When zinc metastannate (R3c, No. 161) (+3% biaxial strain in the (0001) plane) is calculated with DFT-PBE, the a-axis length is 5.511 Å, the c is 13.85 Å, the crystallographic density Dx is 6.347 g/cm³, the average nearest-neighbor distance is 2.065 Å, the minimum first-shell coordination distance d_min of Sn is 2.103 Å and the maximum first-shell Sn–neighbour separation r_max is 2.155 Å. Experiment gives unstrained ZnSnO3 (R3c) a = 5.262, c = 14.003 Å (powder).
When cadmium metastannate (C2/m, No. 12) (-1% biaxial strain in the (010) plane) is calculated with DFT-PBEsol, the a-axis length is 13.80 Å, the b is 3.312 Å, the c is 6.254 Å, the crystallographic density Dx is 6.726 g/cm³, the average nearest-neighbor distance is 2.043 Å and the minimum first-shell coordination distance d_min of Sn is 1.963 Å. Experiment gives unstrained CdSnO3 (perovskite type, Pnma) a density of 7.615 g/cm³ (X-ray cell volume).
We ran DFT (LDA) on Pb3SnTi2O9 (Cm) (+1% uniaxial strain along [010]) (remark: doubtful: the cell may not be fully relaxed) and found that its a-axis length is 9.765 Å, its c is 6.827 Å, its crystallographic density Dx is 8.704 g/cm³, its average nearest-neighbor distance is 2.015 Å, its minimum first-shell coordination distance d_min of O is 1.806 Å and its maximum first-shell O–neighbour separation r_max is 2.082 Å.
We ran DFT-PBEsol on In₂Ga₅AlP₈ (P3m1, No. 156) (+2% uniaxial strain along [1-100]) and found that its a-axis length is 3.963 Å, its c is 25.79 Å, its crystallographic density Dx is 4.092 g/cm³, its average nearest-neighbor distance is 2.390 Å, its minimum first-shell coordination distance d_min of P is 2.353 Å and its maximum first-shell P–neighbour separation r_max is 2.542 Å.
We ran DFT-PBE on Li₇VAs₄ (C2/c, No. 15) and found that its a-axis length is 13.35 Å, its b is 6.048 Å, its c is 11.98 Å and its ∠(a, c) of the conventional cell is 116.7 °.
When InCuO (C2/c, No. 15) (at 5 GPa) is calculated with DFT-r2SCAN, the a-axis length is 6.756 Å, the b is 5.934 Å, the c is 10.44 Å, the crystallographic density Dx is 6.531 g/cm³, the average nearest-neighbor distance is 1.982 Å and the minimum first-shell coordination distance d_min of O is 1.807 Å.
We ran DFT-PBEsol on ordered Ge₀.₁₂₅Si₀.₈₇₅ (R3m, No. 160) (+1.5% uniaxial strain along [0001]) and found that its a-axis length is 3.853 Å, its c is 38.37 Å, its crystallographic density Dx is 2.719 g/cm³, its average nearest-neighbor distance is 2.367 Å, its minimum first-shell coordination distance d_min of Si is 2.363 Å and its maximum first-shell Si–neighbour separation r_max is 2.422 Å.
We ran PBE+D3(BJ) on Bi3InS3Se3 (R3m) and found that its a-axis length is 4.035 Å, its c is 55.35 Å, its crystallographic density Dx is 6.862 g/cm³ and its average nearest-neighbor distance is 2.788 Å.
We ran DFT (LDA) on FeCo₂NiB₄ (Pm, No. 6) (+1% biaxial strain in the (010) plane) and found that its a-axis length is 3.908 Å, its b is 3.000 Å, its c is 5.107 Å, its crystallographic density Dx is 7.646 g/cm³, its average nearest-neighbor distance is 1.936 Å and its minimum first-shell coordination distance d_min of Co is 2.034 Å.
When W3FeNi2B (Fd-3m) is calculated with DFT-PBE, the a-axis length is 11.18 Å.
When YAuO2 (P63/mmc) (-1.5% biaxial strain in the (0001) plane) is calculated with DFT-PBE, the a-axis length is 3.528 Å, the c is 12.24 Å, the crystallographic density Dx is 8.004 g/cm³, the average nearest-neighbor distance is 2.098 Å, the minimum first-shell coordination distance d_min of O is 2.038 Å and the maximum first-shell O–neighbour separation r_max is 2.278 Å.
When Mg6CdZnSe8 (Cmmm) (-1% biaxial strain in the (100) plane) is calculated with DFT (LDA), the a-axis length is 7.691 Å, the b is 21.45 Å, the c is 3.771 Å, the crystallographic density Dx is 5.099 g/cm³, the average nearest-neighbor distance is 2.665 Å and the minimum first-shell coordination distance d_min of Zn is 2.602 Å.
We ran DFT-r2SCAN on Ti2AlN3 (P-3m1) (at 8 GPa) and found that its a-axis length is 2.923 Å, its c is 7.221 Å, its crystallographic density Dx is 5.120 g/cm³, its average nearest-neighbor distance is 2.038 Å and its mean Ti-site bond distance (CN = 6) is 2.100 Å.
When TiRuIr₂O₈ (Cmm2, No. 35) is calculated with DFT-PBE, the a-axis length is 6.454 Å, the b is 6.494 Å, the c is 6.223 Å, the crystallographic density Dx is 8.421 g/cm³, the average nearest-neighbor distance is 1.975 Å and the minimum first-shell coordination distance d_min of O is 1.966 Å.
When Bi₂Al₄O₉ (Pbam, No. 55) (-1.5% biaxial strain in the (001) plane) is calculated with DFT-PBEsol, the a-axis length is 7.577 Å, the b is 8.029 Å, the c is 5.758 Å, the crystallographic density Dx is 6.351 g/cm³, the average nearest-neighbor distance is 1.854 Å and the minimum first-shell coordination distance d_min of O is 1.740 Å. Experiment gives Bi2Al4O9 (Pbam) a = 7.722, b = 8.112, c = 5.703 Å (diffraction, on the paper's own axes). Experiment gives unstrained Bi2Al4O9 (Pbam) a density of 6.12 g/cm³.
When EuGe2-type calcium disilicide (P-3m1, No. 164) is calculated with DFT-PBE, the a-axis length is 3.893 Å, the c is 4.937 Å, the crystallographic density Dx is 2.467 g/cm³ and the average nearest-neighbor distance is 2.614 Å. In the lab, it shows a = 3.85, c = 5.2 Å (diffraction). In the lab, CaSi2 (R-3m) shows a density of 2.5 g/cm³ (298 K).
We ran DFT-PBEsol on wurtzite InN (P63mc) (+2% biaxial strain in the (0001) plane) and found that its a-axis length is 3.610 Å, its c is 5.623 Å, its crystallographic density Dx is 6.743 g/cm³, its average nearest-neighbor distance is 2.176 Å, its minimum first-shell coordination distance d_min of N is 2.176 Å and its maximum first-shell N–neighbour separation r_max is 2.179 Å. As measured, unstrained InN (P63mc) has a = 3.533, c = 5.692 Å and a density of 6.88 g/cm³.
When Ti5Pt5Ge3Si2 (R3m) (+1.2% biaxial strain in the (0001) plane) is calculated with DFT-PBEsol, the a-axis length is 4.211 Å, the c is 50.55 Å, the crystallographic density Dx is 9.553 g/cm³, the average nearest-neighbor distance is 2.531 Å, the minimum first-shell coordination distance d_min of Ti is 2.500 Å and the maximum first-shell Ti–neighbour separation r_max is 2.586 Å.
When ordered Ge₀.₁₈₇₅Si₀.₈₁₂₅ (Cm, No. 8) is calculated with DFT-PBE, the a-axis length is 25.62 Å, the b is 3.908 Å, the c is 6.764 Å, the crystallographic density Dx is 2.870 g/cm³, the average nearest-neighbor distance is 2.380 Å and the ∠(a, c) of the conventional cell is 95.02 °.
We ran DFT-PBEsol on Ni₂GaBi (Pmc2₁, No. 26) (+1.2% uniaxial strain along [001]) and found that its a-axis length is 3.683 Å, its b is 5.970 Å, its c is 5.782 Å, its crystallographic density Dx is 10.35 g/cm³, its average nearest-neighbor distance is 2.448 Å and its minimum first-shell coordination distance d_min of Bi is 2.616 Å.
When GeSi₂N₄ (Pm, No. 6) (-2% biaxial strain in the (100) plane) is calculated with DFT-PBEsol, the a-axis length is 7.816 Å, the b is 2.910 Å, the c is 7.614 Å, the crystallographic density Dx is 4.050 g/cm³, the average nearest-neighbor distance is 1.743 Å and the minimum first-shell coordination distance d_min of N is 1.711 Å.
When InGaNAs (P3m1) is calculated with DFT-PBE, the a-axis length is 3.807 Å, the c is 6.270 Å, the crystallographic density Dx is 5.769 g/cm³ and the average nearest-neighbor distance is 2.159 Å.
We ran DFT-PBEsol on In2Ga3AlAs6 (P3m1) (+1% biaxial strain in the (0001) plane) and found that its a-axis length is 4.147 Å, its c is 20.07 Å, its crystallographic density Dx is 5.085 g/cm³, its average nearest-neighbor distance is 2.486 Å, its minimum first-shell coordination distance d_min of As is 2.446 Å and its maximum first-shell As–neighbour separation r_max is 2.631 Å.
We ran DFT-PBE on ordered In₀.₇₅Al₀.₂₅ (P-6m2, No. 187) and found that its a-axis length is 3.283 Å, its c is 10.64 Å, its crystallographic density Dx is 6.211 g/cm³ and its average nearest-neighbor distance is 3.138 Å.
When GeSi3O8 (P-4) (+2.4% biaxial strain in the (001) plane) is calculated with DFT-PBEsol, the a-axis length is 5.089 Å, the c is 7.350 Å, the crystallographic density Dx is 2.485 g/cm³, the average nearest-neighbor distance is 1.635 Å, the minimum first-shell coordination distance d_min of O is 1.626 Å and the maximum first-shell O–neighbour separation r_max is 1.735 Å.
When Na₂Sb₂TeSe₃ (Pm, No. 6) is calculated with DFT-PBEsol, the a-axis length is 7.193 Å, the b is 4.160 Å, the c is 7.526 Å, the crystallographic density Dx is 5.088 g/cm³, the average nearest-neighbor distance is 2.903 Å and the ∠(a, c) of the conventional cell is 108.6 °.
We ran DFT-PBEsol on FeNiTe₂ (P-3m1, No. 164) and found that its a-axis length is 3.891 Å, its c is 5.213 Å, its crystallographic density Dx is 8.982 g/cm³, its average nearest-neighbor distance is 2.576 Å, its minimum first-shell coordination distance d_min of Ni is 2.607 Å and its maximum first-shell Ni–neighbour separation r_max is 2.630 Å.
When EuPdZn₂In₂ (Cmcm, No. 63) is calculated with PBE+U, the a-axis length is 4.355 Å, the b is 17.30 Å and the c is 7.117 Å.
We ran rev-vdW-DF2 on Ga₄N (P-43m, No. 215) and found that its a-axis length is 4.381 Å, its crystallographic density Dx is 5.786 g/cm³ and its average nearest-neighbor distance is 2.032 Å.
When PbGeCO (P3m1) is calculated with rev-vdW-DF2, the a-axis length is 3.329 Å, the c is 6.762 Å, the crystallographic density Dx is 7.875 g/cm³ and the average nearest-neighbor distance is 2.064 Å.
When B2 HfOs is calculated with DFT-PBEsol, the a-axis length is 3.221 Å, the crystallographic density Dx is 18.33 g/cm³ and the average nearest-neighbor distance is 2.789 Å. In experiments on HfOs (Pm-3m), a = 3.239 Å (CsCl type).
When ordered Ga₀.₇₅Al₀.₂₅P (Pmm2, No. 25) is calculated with DFT-PBE, the a-axis length is 3.895 Å, the b is 7.787 Å, the c is 5.501 Å, the crystallographic density Dx is 3.583 g/cm³, the average nearest-neighbor distance is 2.381 Å and the minimum first-shell coordination distance d_min of Al is 2.379 Å.